When a neutral vacant zirconium site (site 1 of 4) in Zr$_7$CN$_6$ in C2/m (42-atom host supercell, chemical potentials taken from the elemental phases) is calculated with PBEsol, the formation energy is 3.85 eV.
When the (110) surface of Nb4VC5 in C2/m (5.9 Å film) is calculated with r2SCAN+SOC, the theoretical band gap is 0.00 eV.
When ordered Ru$_3$Al$_2$Si$_{0.5}$Ge$_{0.5}$ in C2/m is calculated with HSE06, the theoretical band gap is 0.00 eV.
We ran PBEsol on a neutral vacant sulfur site (site 5 of 6) in a sheet of Sb$_3$AsS$_6$ (40-atom host supercell, chemical potentials taken from the elemental phases) and found that its formation energy is 1.27 eV.
We ran HSE06 on Mg2FeGa3 in Cmcm (remark: doubtful: it includes the strain energy of another functional's geometry) and found that its formation energy is -0.12 eV/atom.
When a (001)-oriented Ca$_4$In$_2$O surface in I4$_1$/amd (20.5 Å thick film) is calculated with vdW-DF-cx, the theoretical band gap is 0.00 eV.
We ran PBEsol on Mg substituting for P in a sheet of AgP2VS6 (1 in 4) (remark: not the ground state) and found that its substitution energy is 0.17 eV.
We ran PET-OMat-S (machine-learned potential) on a neutral vacant bromine site in Cs$_2$MoBr$_6$ in Fm$\bar{3}$m (36-atom host supercell, chemical potentials taken from the elemental phases) and found that its formation energy is 1.29 eV.
We ran PBEsol on MgTl2SiSe4 in I-42m and found that its elastic constant C33 is 80.13 GPa, its elastic constant C44 is 10.83 GPa, its highest zone-centre vibration of the computed cell is 403.7 cm⁻¹, its Poisson's ratio (Hill average) is 0.317, its longitudinal speed of sound in a polycrystal is 2.785 km/s and its transverse speed of sound in a polycrystal is 1.442 km/s.
We ran HSE06@PBE on the (11-20) surface of Cd2SSe in P3m1 (8.4 Å film) and found that its electron affinity is 4.06 eV.
When a bismuth atom occupying a selenium lattice site in Ag$_2$InBSe$_4$ in I$\bar{4}$ (1 out of 16) is calculated with PBEsol (remark: doubtful: differences from other cells or methods may come from unequal k-meshes, smearings or other settings), the largest spin moment on one atom is 0.130 μB.
We ran MACE-MPA-0 (machine-learned potential) on Ru$_2$Ni$_3$Cu$_2$ in R$\bar{3}$m (remark: without LO-TO splitting) and found that its highest zone-center phonon is 272 cm-1.
When a silver atom occupying an indium lattice site in MgAuIn in F$\bar{4}$3m (1 out of 16) is calculated with r²SCAN (remark: doubtful), the substitution energy is 0.71 eV.
As measured, undoped Ag2Mo2O7 (P-1) has a band gap of 2.63 eV (diffuse reflectance). When Hg substituting for Ag (5-fold site) in Ag2Mo2O7 in P-1 (1 in 8) is calculated with r2SCAN+rVV10 (remark: doubtful), the theoretical widest gap near the Fermi level is 0.611 eV.
We ran MACE-MPA-0 (machine-learned potential) on B$_3$AlNAs$_2$P in Amm2 and found that its formation energy is -0.25 eV/atom.
When As substituting for Si in ilmenite-type ZnSiO3 in R-3 (1 in 8) is calculated with PBEsol+D3, the net spin moment of the cell is 0.926 μB and the largest spin moment on one atom is 0.220 μB.
When Mn$_2$AuC in R$\bar{3}$m is calculated with PET-OMat-S (machine-learned potential), the shear modulus (Hill average) is 58.27 GPa, the Young's modulus (Hill average) is 155.4 GPa, the elastic constant C11 is 241.0 GPa, the elastic constant C12 is 105.8 GPa, the elastic constant C13 is 115.6 GPa and the elastic constant C33 is 241.0 GPa.
When MgZn3STe3 in Pm is calculated with TPSSh, the volume is 27.2 Å³/atom.
We ran PBEsol on a (110)-oriented Y$_8$Ag$_2$Ga surface in C2/m (9.8 Å thick film) and found that its density of states within about 0.2 eV of the Fermi level is 1.310 states/eV per atom.
When Y2Sc3AlN6 in Pm is calculated with r²SCAN, the lattice constant a is 5.619 Å, the lattice constant b is 3.230 Å and the lattice constant c is 7.907 Å.
When a neutral Mg-on-Sr antisite in SrMgAgAl2 in Imm2 (25-atom cell, from the pure elements) is calculated with r²SCAN, the formation energy is 1.84 eV.
When Sr$_2$AgSbO$_6$ in I4/m is calculated with PBEsol, the hole mass (harmonic mean over directions) is 1.490 m_e, the elastic constant C11 is 203.9 GPa, the elastic constant C12 is 111.9 GPa, the elastic constant C13 is 79.21 GPa, the elastic constant C33 is 167.7 GPa and the elastic constant C44 is -4.11 GPa.
When a (010) film of MgOsO4 (about 13 Å thick ({110} on the underlying tetragonal axes), with S for the outermost O) is calculated with HISS (remark: doubtful: the k-mesh, or the interpolation on it, may be too coarse), the magnetic moment is 0.14 μB/atom.
When a (110)-oriented TiNbVIr surface in F$\bar{4}$3m (8.7 Å thick film) is calculated with LDA, the density of states within about 0.2 eV of the Fermi level is 1.074 states/eV per atom.